| Crystal | Space group | System | Functional | Remark | Mean atomic volume [Å^3/atom] | measured |
|---|---|---|---|---|---|---|
| tetragonal ordered In₀.₂₅Ga₀.₇₅As | P4̄m2 | - | GGA-PBEsol | - | 24.0 | - |
| LaNbS4 | C2/c | - | HSE | - | 23.4 | - |
| orthorhombic W₅Mo | Cmmm | - | GGA-PBEsol | - | 15.6 | - |
| tetragonal Tl₂AlGaS₄ | I4̄2m | - | r²SCAN | - | 25.0 | - |
| tetragonal WMoSn | I4/mmm | +1% isotropic strain within the (001) plane | HSE12s | - | 18.6 | - |
| tetragonal Ta₂W₂Mo | I4mm | - | HSE | - | 16.5 | - |
| tetragonal ScPd₄ZnGa₂ | P4/mmm | - | r²SCAN | - | 15.1 | - |
| hexagonal CePdAs | P6₃/mmc | - | HISS | - | 21.8 | - |
| wurtzite AlN | P6₃mc | -2.25% isotropic strain within the (112̄0) plane | MEAM (force field) | - | 10.3 | unstrained AlN (P63mc): volume 10.43 Å³/atom (diffraction) |
| rhombohedral ordered Sn₀.₁₂₅Si₀.₈₇₅ | R3 | - | GFN1-xTB (tight binding) | - | 20.5 | - |
| tetragonal WZnAl₂ | I4̄m2 | -1% isotropic strain within the (001) plane | SOGGA | - | 14.1 | - |
| monoclinic Ag₂Al | P2₁/m | - | N12 | - | 16.6 | - |
| hexagonal LaAgAs | P6₃/mmc | - | HSE | - | 23.8 | - |
| orthorhombic W₂Co₃Al | Cmmm | -3.6% isotropic strain within the (001) plane | EAM (force field) | doubtful: it relaxed to a cell whose proportions differ from the given one's by over 8% | 13.4 | - |
| BaRh2Zn | R-3m | - | r2SCAN+D3(BJ) | - | 23.1 | - |
| hexagonal VIrCo | P6₃/mmc | - | SevenNet-0 (machine-learned potential) | - | 12.5 | - |
| monoclinic Lu₅ScBi₃Te₃ | Cm | - | HSE | - | 28.3 | - |
| Ba2Ag2SeTeCl2 | P4mm | - | HISS+SOC | - | 28.1 | - |
| NiTe | R3m | - | r²SCAN | - | 19.1 | NiTe (P63/mmc): volume 18.15 Å³/atom (diffraction) |
| tetragonal Ti₂Co | I4/mmm | at 8 gigapascals | optB88-vdW | - | 13.5 | Ti2Co (Fd-3m) at ambient pressure: volume 12.70 Å³/atom (diffraction) |
| orthorhombic In₄AlP₄Bi | Imm2 | - | GGA-PBEsol | - | 26.4 | - |
| AuPbSb | F-43m | - | GGA-PBEsol | - | 26.6 | - |
| tetragonal Zr₂AgAs₄ | P4̄m2 | - | HSE | - | 19.8 | - |
| tetragonal MgAg₂SnS₄ | P4̄2m | - | LDA | - | 22.4 | - |
| monoclinic Rb₂HfCl₂I₄ | C2/m | uniaxially strained by -0.5% along [100] | r²SCAN | - | 38.5 | - |
| orthorhombic Y₂ScN₃ | Immm | - | GGA-PBEsol | - | 13.3 | - |
| tetragonal YScS₂ | P4/mmm | - | revTPSS | - | 19.4 | - |
| orthorhombic HfTi₂Os₃Al₆ | Imm2 | - | GGA-PBEsol | - | 14.7 | - |
| monoclinic CaFe₃ZnAl | P2/m | - | r²SCAN | - | 16.2 | - |
| triclinic Ge₃C₅ | P1 | - | HSE | - | 11.6 | - |
| hexagonal Li₅Pd | P6̄2m | - | SCAN+rVV10 | - | 15.8 | - |
| monoclinic LaBiO₂Se | P2₁/m | uniaxially strained by +1.5% along [001] | MACE-MPA-0 (machine-learned potential) | - | 21.6 | - |